Calculated properties

## Ir₇V (Fm3̄m, #225)
rSCAN results
computed band-gap energy: 0.0 eV

## Cu₆In₂N (Fm3̄m, #225)
HSEsol results
computed band-gap energy: 0.0 eV

## Ge₄SSe₇ (P3m1, #156)
DFT (LDA) results
computed band-gap energy: 0.0 eV

## LiYS2 (P-3m1)
DFT-PBEsol results
computed band-gap energy: 1.7 eV

## KRbS₅ (Cm, #8)
DFT-HSE06 results
computed band-gap energy: 2.6 eV

## KYS2 (R-3m)
DD-r2SCANH results
computed band-gap energy: 4.1 eV
lab value: KYS2 (R-3m): band gap 4.01 eV (doped, band edge in photoluminescence excitation)

## B₄FeMn₃ (Pm, #6)
DFT-HSE06 results
computed band-gap energy: 0.0 eV

## HfN₂STi (I4mm, #107)
GLLB-SC results
computed band-gap energy: 1.9 eV

## Cd₅SSe₅Zn (R3, #146), +0.5% (0001) biaxial strain
HSE12s results
computed band-gap energy: 1.9 eV

## PMCA copper zinc tin sulphide
HSEsol results
computed band-gap energy: 1.2 eV

## Al₄FeTi₃ (P4/mmm, #123)
DFT-HSE06 results
computed band-gap energy: 0.0 eV

## AlAuZr (P6₃/mmc, #194), ε_[112̄0] = -3%, uniaxial
HSEsol results
computed band-gap energy: 0.0 eV